rhombohedral LaGaO3 [R-3c] by r2SCAN+D3(BJ) → static dielectric constant 29; vs experiment: LaGaO3 (Pnma): static permittivity = 27 (by microwave measurement, on a polycrystal)
Li₂HgCl₃I [#1] by LDA (remark: doubtful) → reciprocal of the direction-averaged inverse hole effective mass 2.104 m_0